Calculated properties

Compound; Space group; System; Functional; Remark; Result; expt.
GeIn2Te4; -; neutral Ge vacancy in a sheet, 28-atom cell; PBEsol; -; density of states within about 0.4 eV of the Fermi level 0.559 states/eV per atom; -
ordered Sn₀.₅Ge₀.₅SSe; No. 12; -; r2SCAN+D3(BJ); -; electron effective mass 0.45 electron masses; -
Ca2N; R-3m; (11-20) surface, 8.9 Å film; PBEsol; -; "mean distance to the nearest neighbour 2.260 Å; distance between the film's outermost nuclei 7.043 Å; shortest distance between two atoms 2.180 Å"; -
Al2AsSb; P-4m2; P substituting for As, 1 in 8; HSE06@PBE; -; "theoretical widest gap near the Fermi level 1.286 eV; theoretical gap between filled and empty levels 1.286 eV"; -
Ti₂Pt₂AlAs(100) surface; No. 31; 5.8 Å thick film; PET-OMAD-S (machine-learned potential); doubtful: the cells may differ in a second way, such as a distortion that only some of them made, so their differences needn't come from the stated change; surface energy 1.69 J/m²; -
FeB(001) surface; No. 62; 4.0 Å thick film; PBEsol; -; "density of states within about 0.2 eV of the Fermi level 0.412 states/eV per atom; spin polarisation near the Fermi level -34.08 %; largest spin moment on one atom 2.309 μB"; -
ordered Mo₀.₅W₀.₅Se₂; No. 164; -; PBE+D3(BJ); -; "lattice constant a 3.279 Å; lattice constant c 25.52 Å"; -
scheelite-type PbMoO₄(001) surface; -; 6.2 Å thick film; RPBE; -; ionization energy 6.95 eV; -
Hf₃Se₅S; -; sheet; LDA; -; ionization energy 5.90 eV; -
SrPtAs; P63/mmc; (11-20) surface, 6.5 Å film; r2SCAN; doubtful: it includes the strain energy of another functional's geometry; surface energy 1.04 J/m²; -
BaSi2; P6/mmm; -; PBE; -; theoretical band gap 0.00 eV; BaSi2 (orthorhombic): band gap = 1.3 eV (polycrystal, resistivity vs temperature)
Cu3Ti-type Cu₃Sn; -; -; PBEsol; -; "lattice constant a 4.264 Å; lattice constant b 5.443 Å; lattice constant c 4.776 Å; density 9.269 g/cm³; mean distance to the nearest neighbour 2.598 Å; shortest distance between two atoms 2.566 Å"; a = 4.32, b = 5.49, c = 4.74 Å (diffraction, on the paper's own axes), density = 8.9 g/cm³ (orthorhombic Cu3Ti type)
GaAl2As3; I-4m2; -; r2SCAN+D3(BJ); -; theoretical smallest direct gap 1.743 eV; -
NbSnSe₄; No. 164; neutral tin monovacancy (V_Sn), 24-atom host supercell, chemical potentials taken from the elemental phases; r2SCAN+D3(BJ); -; formation energy 4.28 eV; -
ordered Hf₀.₅Zr₀.₅Se₁.₅Te₀.₅; No. 11; sheet, 1 layer thick; PET-OMat-S (machine-learned potential); doubtful: it includes the strain energy of another functional's geometry; formation energy -1.22 eV per atom; -
layered LiCoO₂; No. 166; neutral cobalt monovacancy (V_Co), 28 atoms per supercell; r2SCAN; -; "net spin moment of the cell 3 μB; largest spin moment on one atom 0.326 μB"; -